According to r²SCAN, vacancy-ordered double perovskite cesium hexachlorotellurate(IV) (-1% equibiaxial strain in (001)) has a crystal density of 3.444 g/cm^3, a mean NN distance of 2.811 Å, a shortest Cs–X distance (X in the first shell) of 3.703 Å, a longest Cs–neighbour distance in the first coordination sphere of 3.737 Å and an ε_zz (z normal to the (001) plane) of 0.870 %. Measurements on unstrained Cs2TeCl6 (cubic, Fm-3m) find a density of 3.51 g/cm³.

According to PBE, YLaTe6 in #38 (+0.8% equibiaxial strain in (001)) (remark: doubtful) has a near-Fermi-level density of states (DOS, window half-width ≈ 0.2 eV) of 0.284 states/eV per atom.

At the PBE level, TaHfSr2O6 in #123 shows a frequency of the lowest Γ-point optical mode (negative values denote imaginary frequencies) of -123.7 cm-1.

According to optB88-vdW, ReWTe4 in #187 has a near-Fermi-level density of states (DOS, window half-width ≈ 0.2 eV) of 0.602 states/eV per atom.

At the HSEsol level, strontium titanium trioxide in #99 shows a calculated direct band gap of 3.727 eV. Measurements on SrTiO3 (cubic perovskite, Pm-3m) find a smallest direct gap of 3.77 eV (single crystal, 300 K, spectroscopic ellipsometry).

At the HSE06@PBE level, potassium trifluoromagnesate fluoroperovskite (+1% equibiaxial strain in (110)) shows a calculated direct band gap of 9.341 eV.

According to optB88-vdW, Ru8SiGe3 in P-6m2 (remark: doubtful: it includes the strain energy of another functional's geometry) has a ΔE_f of 0.12 eV per atom.

At the PBE level, La2Mn7As4 in Pmn21 shows a largest local spin magnetic moment μ_spin of 2.940 μ_B.